Simulation summary

DFT (r2SCAN) run on lanthanum antimonide (LaSb) (Fm-3m, cubic), on the lattice of YSb finished: calculated bandgap = 0.00 eV [lab value: unstrained LaSb (NaCl type, Fm-3m): band gap = 0 eV (a metal, no gap)]
PET-OMat-S (machine-learned potential) run on LaIn6 (P4/nbm, tetragonal), +1.5% uniaxial strain along [100] finished: V/N = 28.3 Å³/atom
MACE-MPA-0 (machine-learned potential) run on Cu2AlGaO4 (P-3m1, trigonal) finished: C44 = 35.18 GPa, ν_H = 0.314, longitudinal wave velocity of the polycrystalline aggregate = 6.562 km s⁻¹, transverse acoustic velocity v_T in polycrystalline form = 3.418 km s⁻¹, θ_D from the mean sound velocity = 514.1 K
AM05 run on Ga3N2P (P63mc, hexagonal), at 6 GPa finished: density of states within about 0.4 eV of the Fermi energy = 0.063 states/eV per atom
DFT-PBE run on Cd2AsCl (P3m1, trigonal), -2.4% biaxial strain in the (0001) plane finished: unit cell dimension a = 4.400 Å, lattice parameter c = 7.222 Å, theoretical density = 4.597 g/cm3, mean nearest-neighbour distance = 2.624 Å, shortest Cd–neighbor distance in the first coordination shell = 2.561 Å, maximum first-shell bond length around cadmium = 2.810 Å
SCAN run on cubic KTO, -3.6% biaxial strain in the (001) plane, other dimensions held finished: elastic strain energy = 63.87 meV per atom, average in-plane stress (tensile positive) = -25.29 GPa
DFT-PBE run on sinoite (disilicon dinitride oxide), -2% biaxial strain in the (001) plane finished: V/N = 11.6 Å³/atom [lab value: unstrained Si2N2O (Cmc21): volume = 11.81 Å³/atom (diffraction)]
MACE-MPA-0+D3(BJ) (machine-learned potential) run on TiF2Br2 (Cmmm), -0.8% biaxial strain in the (010) plane (remark: without LO-TO splitting) finished: highest optical phonon frequency at Γ = 386 cm-1
DFT (r2SCAN) run on LiV2P2O8 (P21, monoclinic) finished: magnetization M = 0.39 μ_B/atom
DFT (r2SCAN) run on Pd3Ni3Zn2N2 (P4mm, tetragonal) finished: density of states within about 0.2 eV of the Fermi energy = 0.552 states/eV per atom
DFT (LDA) run on lithium metaborate (LiBO2) (P21/c, monoclinic), -2.25% uniaxial strain along [001] finished: calculated bandgap = 5.65 eV [lab value: unstrained LiBO2 (P21/c): optical gap = 7.56 eV (vacuum-UV transmission cutoff)]
DFT (LDA) run on Ca2Br3I (P-6m2, hexagonal) finished: theoretical density = 3.204 g/cm3, mean nearest-neighbour distance = 2.779 Å, unit cell dimension a = 4.869 Å, lattice parameter c = 11.28 Å, mean distance between the calcium site and the 5 closest atoms = 2.814 Å
HSE06@PBE run on wurtzite magnesium telluride finished: calculated bandgap = 3.28 eV [lab value: band gap = 3.49 eV (β, wurtzite, direct)]
DFT (r2SCAN) run on titanium orthosilicate (TiSiO4) (P63mc, hexagonal), +1% biaxial strain in the (0001) plane finished: calculated bandgap = 4.53 eV
MACE-MPA-0 (machine-learned potential) run on TiFe3B4 (Pm, monoclinic) (remark: without LO-TO splitting) finished: highest optical phonon frequency at Γ = 727 cm-1
PBE+D3(BJ) run on TaWSSe3 (P3m1, trigonal), -1.5% uniaxial strain along [11-20] finished: V/N = 19.7 Å³/atom